Simulation summary

We ran r2SCAN+rVV10 on monoclinic arsenic(III) selenide (P2₁/c) and found that its atomic volume is 26.1 Å3/atom. Experimentally, As2Se3 (P21/c) has a volume of 25.62 Å³/atom (diffraction).
We ran RPBE on the (0001) surface of Ta3WC2 (P-3m1) (slab: large) and found that its ΔE_H (RPBE) is -1.057 eV.
We ran r2SCAN, by a search for non-collinear orders on GaMn₃Se₈V (R3m) and found that its net magnetic moment (non-collinear calculation) is 12.98 μB per formula unit.
When the F₆Li₂Tc(101̄0) surface (P3̄1m) is calculated with r2SCAN+rVV10, the semi-local DFT electron affinity (EA) is 3.78 eV and the semilocal ionisation potential IP = E_vac − EV is 6.62 eV.
We ran r2SCAN on Nb₅Ta₂W₅ (C2/m) and found that its atomic volume is 17.0 Å3/atom.
When FeMg₁₄O₃₂Si₈Sn (P1̄) is calculated with r2SCAN+U (remark: the magnetic order is undecided), the largest local moment is 3.50 μ_B, the saturation magnetization is 0.08 T and the ferromagnetic stabilization energy relative to the lowest competing magnetic order is 0.0 meV per magnetic atom.
We ran derived from a search for surface states (r2SCAN+rVV10) on stannite CuGaSe₄Zn₂ (I4̄2m) (remark: may differ on a face or cut of like energy) and found that its bulk bandgap retention at the surface with a semilocal functional is 100 %.
We ran HSE06 on BiAs2S4 (P1) and found that its calculated minimum direct band gap is 1.95 eV.
We ran HSEsol on CaBi2Ta2O9 (Cmc21) and found that its magnetization M is 0.00 μB/atom.
When a neutral vacancy on the Ge sublattice (V_Ge) in GeO (germanium(II) oxide) (P2₁2₁2₁) is calculated with r2SCAN, the change in net spin moment caused by a single vacancy is 0.21 μ_B.
When the C₃GaTa₄(101̄2) surface (P6₃/mmc) is calculated with r2SCAN, the work function φ is 3.81 eV.
When the (100) surface of Cr2Ru (Fd-3m) is calculated with r2SCAN, the surface energy γ is 2.46 J/m².
We ran EOM-CCSD on CaF₄Rb₂ (I4/mmm) and found that its mean F-center absorption energy (EOM-CCSD) is 3.26 eV, its lowest F-center absorption energy (EOM-CCSD) is 2.99 eV and its F-band splitting from EOM-CCSD is 0.81 eV.
We ran r2SCAN on Ca₇N₉NbSi₂ (P2₁/m) and found that its heat of formation is -1.40 eV per atom.
When Cd₃HgO₄ (Pm3̄m) is calculated with HSEsol, the calculated bandgap energy is 0.00 eV.
When FeMoO₄ (ferrous molybdate) (P2/c) is calculated with r2SCAN+U, the formation energy of a surface O vacancy is 3.82 eV.
We ran HSE06 on trirutile zinc antimonate and found that its smallest vertical energy difference, up to 5 eV, between the electron band and the next band near the conduction band edge in HSE06 is 2.47 eV.
We ran LDA on YNiSi (Pnma) (compare: structure) and found that its volume V calculated within the local density approximation (LDA) is 16.06 Å3/atom and its formation energy in the local density approximation is -0.893 eV per atom.
When In₂₄RuS₃₆Si₁₁ (P1) is calculated with r2SCAN+rVV10, the calculated bandgap energy is 0.56 eV.
When KNaSe (Pnma) is calculated with r2SCAN+rVV10, the heat of formation is -1.32 eV per atom.
When SbTi₈ (R3̄) is calculated with r2SCAN, the atomic volume is 18.0 Å3/atom.
When Ca3Au4In7 (C2/m) is calculated with r2SCAN, the bulk modulus is 66 GPa.
We ran r2SCAN on CoSiV (Pnma) and found that its largest local moment is 1.06 μ_B, its saturation magnetization is 0.00 T and its ferromagnetic stabilization energy relative to the lowest competing magnetic order is -31 meV per magnetic atom.
When a (210)-oriented surface of Ru₂P (diruthenium phosphide) (Pnma) is calculated with r2SCAN, the surface energy γ is 1.84 J/m².